## trigonal CsKPb₂As₂ (No. 156)
PBEsol results
remark: doubtful
average high-frequency dielectric constant: 12.26
direction-averaged n(0): 3.502

## trigonal In₆As₅Sb (No. 156)
MACE-MPA-0+D3(BJ) (machine-learned potential) results
formation energy per atom: -0.15 eV per atom

## orthorhombic BeHgCdS₃ (No. 44)
r2SCAN results
mass per unit volume: 5.393 g/cm^3
average nearest-neighbor distance: 2.358 angstrom
a-axis lattice constant: 3.832 angstrom
b: 3.846 angstrom
c-axis lattice parameter: 17.48 angstrom
mean Cd-site bond distance (CN = 4): 2.521 angstrom

## LaNiO6Cl (P312)
PBEsol results
remark: not the ground state
mean atomic volume: 11.7 Å³/atom

## orthorhombic Ge₂N₂O (No. 36), uniaxial [100] strain of -0.75%
r2SCAN results
energy difference ΔE with respect to the unstrained lattice: 0.394 meV per atom
longitudinal stress in uniaxial tension (+) or compression (−): -1.290 GPa

## orthorhombic CH₄N₂Se (No. 18), pressure: 3 GPa
rVV10 results
mean atomic volume: 10.1 Å³/atom

## rock-salt rubidium fluoride, uniaxial [001] strain of +1%
PBEsol results
energy difference ΔE with respect to the unstrained lattice: 0.214 meV per atom
longitudinal stress in uniaxial tension (+) or compression (−): 0.525 GPa

## tetragonal Cu₉In₂Ge (No. 123)
PBEsol results
remark: without LO-TO splitting
highest-frequency Γ mode without LO–TO splitting: 220 1/cm

## tetragonal Sr₃TiFe₂O₉ (No. 123), uniaxial [110] strain of +0.8%
PBEsol results
589 nm reflectivity: 35.93 %
index of refraction n for 589 nm light: 2.336
k at 589 nm: 1.859
index of refraction n for 193 nm light: 1.535
k at 193 nm: 0.580

## In3AlGaP2As3 (Pm), -2.4% uniaxial strain along [001], other dimensions held
r2SCAN results
electron effective mass: 0.10 m_0

## monoclinic TiPtCo₂ (No. 11)
r2SCAN+rVV10 results
electronic DOS in a window of about ±0.2 eV centered on the Fermi energy: 0.656 states/eV per atom
spin polarisation near the Fermi level: -28.81 %
max. atomic spin moment m_s: 1.740 μ_B

## monoclinic Au₂GaSe₃ (No. 9)
PBEsol results
average nearest-neighbor distance: 2.465 angstrom
a-axis lattice constant: 7.057 angstrom
b: 12.41 angstrom
c-axis lattice parameter: 7.044 angstrom
angle β between the conventional lattice vectors a and c: 108.8 degrees
mean Se-site bond distance (CN = 4): 2.515 angstrom

## hexagonal BaIrO₃ (barium iridium trioxide) (No. 194)
PBEsol results
mean atomic volume: 14.4 Å³/atom
observed: BaIrO3 (Pm-3m): volume = 13.79 Å³/atom (diffraction)

## monoclinic Co₅Cu (No. 10), biaxial ε_∥ = -1.5%, (010) plane
TPSS results
magnetic moment per atom: 1.35 Bohr magnetons per atom

## tetragonal CaAgAs (No. 109)
PBEsol results
mean atomic volume: 22.7 Å³/atom
observed: CaAgAs (P-62m): volume = 21.32 Å³/atom (diffraction)

## lonsdaleite germanium
LDA results
remark: without LO-TO splitting
highest-frequency Γ mode without LO–TO splitting: 299 1/cm
observed: highest zone-centre phonon = 299 cm⁻¹ (4-layer polytype, powder, Raman)